Calculated properties

trigonal WSeTe (P3̄m1), atomically thin sheet, 1 layer
functional: LDA (VWN)
theoretical bandgap: 1.3 eV

C14 Os₂Zr
functional: GGA-PBE
near-Fermi-level density of states (DOS, window half-width ≈ 0.4 eV): 0.920 states/eV per atom

InF3 (R-3c), (11-20) surface, 5.4 Å film
functional: GGA-PBEsol
average distance from each atom to its closest neighbor: 2.002 angstrom
vertical distance between the film's topmost and bottommost nuclei: 5.551 angstrom
shortest interatomic distance d_min: 1.925 angstrom

trigonal SnCdPbTe₃ (P3m1), neutral Pb interstitial (Pbᵢ), 24-atom cell, from the pure elements
functional: PET-OMat-S (machine-learned potential)
E_form: 1.0 eV

monoclinic NbTaAsP (Pc), (010)-oriented surface, 14.3 Å film
functional: GGA-PBEsol
workfunction: 4.2 eV

beta-anhydrous magnesium chloride
functional: vdW-DF-cx
mean atomic volume: 23 Å³ per atom
measured: volume 22.68 Å³/atom (diffraction)

tetragonal Al₅CuW₂ (P4/mmm), neutral W monovacancy (V(W)) (next to 8 Al and 4 Cu), 32-atom cell
functional: r²SCAN
mean radial shift ⟨Δr⟩ of the defect's first neighbours (negative if inward): -0.038 angstrom
displacement d_max of the most displaced host atom: 0.135 angstrom

tetragonal Ni₂B (dinickel boride) (I4/mcm)
functional: r²SCAN
near-Fermi-level density of states (DOS, window half-width ≈ 0.4 eV): 0.617 states/eV per atom

orthorhombic SrCl₂ (strontium dichloride) (Pnnm), (100)-oriented surface, 9.9 Å film
functional: r²SCAN
surface formation energy: 0.3 J/m2

KAlF4 (I-4m2), (100) surface, 14.6 Å film
functional: PBE+D3(BJ)
surface formation energy: 0.3 J/m2

wurtzite InN (P63mc)
functional: GGA-PBEsol
formation energy from the elements: 0.0 eV per atom
measured: formation enthalpy -4.1 kcal/mol, or -0.0889 eV/atom (298.15 K)

orthorhombic GaInPSb (Pmm2), neutral P-on-In antisite defect (P(In)), under -1.6% of biaxial strain in the (001) plane (on the ordered crystal's own axes), 32-atom cell
functional: GGA-PBE
mean radial shift ⟨Δr⟩ of the defect's first neighbours (negative if inward): -0.137 angstrom
displacement d_max of the most displaced host atom: 0.203 angstrom

cubic CaSO₄ (anhydrous calcium sulfate) (F4̄3m), (110)-oriented surface, 9.0 Å film
functional: GGA-PBEsol
electron affinity χ: 2.4 eV

SnBiInTe4 (R3m), sheet, 1 layer
functional: rev-vdW-DF2
remark: doubtful
valence band maximum below the vacuum level: 5.0 eV

tetragonal rutile vanadium(IV) oxide, (100)-oriented surface, 9.1 Å film
functional: DFT-LDA
workfunction: 6.1 eV
measured: VO2 (P21/c): work function 4.81 eV

3R-MoS2 (R3m), sheet, 1 layer
functional: r2SCAN+rVV10
hole effective mass mh* harmonically averaged over directions: 0.560 m₀

CrPAs (C2/m), (100) surface, 14.6 Å film
functional: GGA-PBEsol
remark: doubtful
theoretical bandgap: 0.0 eV

monoclinic Sc₂YN₃ (P2/m), neutral F interstitial defect (Fᵢ), 24-atom cell, from the pure elements
functional: PW91
remark: doubtful: it includes the strain energy of another functional's geometry
E_form: -1.2 eV

zinc-blende GaAs (F-43m)
functional: PBE+D3
mean atomic volume: 24 Å³ per atom
measured: volume 22.59 Å³/atom (diffraction)

monoclinic PtSSe (C2/m), neutral Se monovacancy (V(Se)), 36-atom cell
functional: PBE+D3(BJ)
mean radial shift ⟨Δr⟩ of the defect's first neighbours (negative if inward): -0.026 angstrom
displacement d_max of the most displaced host atom: 0.085 angstrom

tetragonal AlLiSi (P4/nmm), Cd dopant on an Al site (Cd(Al)), 6.25% Cd
functional: r²SCAN
near-Fermi-level density of states (DOS, window half-width ≈ 0.4 eV): 0.130 states/eV per atom

wurtzite-derived zinc silicon nitride
functional: GGA-PBEsol
calculated density: 4.918 g/cm^3
average distance from each atom to its closest neighbor: 1.814 angstrom
length of lattice vector a: 5.237 angstrom
unit-cell parameter b: 6.235 angstrom
lattice parameter c: 5.025 angstrom
average distance from Zn to its 4 nearest neighbors: 2.034 angstrom
measured: a = 5.246, b = 6.28, c = 5.022 Å (powder XRD, on the paper's own axes)

trigonal NbSi₂ (niobium disilicide) (P3₂12), neutral H interstitial defect (Hᵢ), 27-atom cell, Nb-rich
functional: TPSS
remark: doubtful: it includes the strain energy of another functional's geometry
E_form: 0.8 eV

rhombohedral Ru₃FeNi₄ (R3̄m)
functional: SevenNet-l3i5 (machine-learned potential)
compression modulus: 228 GPa

orthorhombic Mo₃TaTi₂ (Cmmm)
functional: GGA-PBEsol
mean atomic volume: 16 Å³ per atom

trigonal ZnCdSSe (P3m1), In dopant on a Cd site (In(Cd)) (site 1 of 3), 1 in 9
functional: SevenNet-l3i5 (machine-learned potential)
substitution energy E_sub: 0.1 eV

trigonal InAl₇N₈ (P3m1)
functional: PBE+D3(BJ)
theoretical bandgap: 3.2 eV

L12 Fe3Pt (Pm-3m), (111) surface, 4.2 Å film
functional: GGA-PBEsol
average distance from each atom to its closest neighbor: 2.572 angstrom
vertical distance between the film's topmost and bottommost nuclei: 2.134 angstrom
shortest interatomic distance d_min: 2.560 angstrom

rhombohedral AlSc₂InO₆ (R3)
functional: GGA-PBE
hole effective mass mh* harmonically averaged over directions: 1.676 m₀

Sn2S3Te (P3m1), Se substituting for Te, 1 in 4
functional: PBE+D3(BJ)
substitution energy E_sub: -0.6 eV

trigonal Mg₄SeTe₃ (P3m1), neutral Mg monovacancy (V(Mg)) (site 3 of 4), under -1% of biaxial strain in the (0001) plane (on the ordered crystal's own axes), 32-atom cell
functional: DFT-LDA
remark: doubtful: the moment doesn't fit the electron count, so bands are partly filled on this k-mesh
M_tot per cell: 1.186 Bohr magnetons
largest atomic spin magnetic moment: 0.173 Bohr magnetons

monoclinic AlGaIn₂As₄ (Cm), (010)-oriented surface, 4.2 Å film
functional: GGA-PBE
remark: doubtful: it includes the strain energy of another functional's geometry
surface formation energy: 0.4 J/m2